First-principles data

| crystal | space group | system | functional | remark | result | observed |
|---|---|---|---|---|---|---|
| yttrium indium aluminum nitride Y2InAlN4 | Pm | neutral Al vacancy, 32-atom cell, from the pure elements | DFT-LDA | doubtful: it includes the strain energy of another functional's geometry | defect formation energy 8.39 eV | - |
| Ga3BP4 | Amm2 | - | r²SCAN | - | hole mass (harmonic mean over directions) 0.314 m_e; shear modulus (Hill average) 50.17 GPa; Young's modulus (Hill average) 127.1 GPa; energy of mixing from GaP and BP in the P42/mnm structure 156.9 meV/atom; Poisson's ratio (Hill average) 0.267; Vickers hardness (empirical estimate) 7.576 GPa | - |
| tantalum zinc gallium carbide Ta4ZnGaC2 | P-6m2 | (11-20) surface plane, 4.6 Å film | HISS+SOC | - | work function 3.83 eV | - |
| TiSn2S6 | P-31m | - | r²SCAN+D3(BJ) | doubtful: the average over energy may be far from the value at the Fermi level itself, and can even change the other way | density of states within about 0.4 eV of the Fermi level 0.106 states/eV per atom | - |
| (010) intermetallic Fe2Pd6Cu surface | Fmmm | 10.9 Å film | PET-OMat-S (machine-learned potential) | - | surface energy 1.42 J/m2 | - |
| (001) intermetallic Mg8Rh2Au surface | C2/m | 6.2 Å film | DFT-LDA | doubtful: it includes the strain energy of another functional's geometry | surface energy 1.31 J/m2 | - |
| tantalum tungsten carbide Ta2WC3 | I4/mmm | - | DFT-LDA | doubtful: it includes the strain energy of another functional's geometry | energy of formation -0.37 eV/atom | - |
| dinickel germanide (Ni2Ge) | P63/mmc | As-for-Ge substitution, 1 in 12 | SCAN | - | density of states within about 0.4 eV of the Fermi level 0.561 states/eV per atom | - |
| intermetallic RhPt2 | I41/amd | - | HISS | - | calculated band gap 0.00 eV | - |
| NbSn3S7Se | P3m1 | Sb-for-Se substitution, 1 in 4 | r²SCAN+D3(BJ) | - | density of states within about 0.4 eV of the Fermi level 0.181 states/eV per atom | - |
| Li2MgZrS4 | P2/m | - | r²SCAN | - | elastic Debye temperature 447.9 K | - |
| orthorhombic TiPd martensite | - | - | GGA-PBEsol | - | volume 15.1 Å³/atom | TiPd (Pm-3m): volume = 16.08 Å³/atom (diffraction) |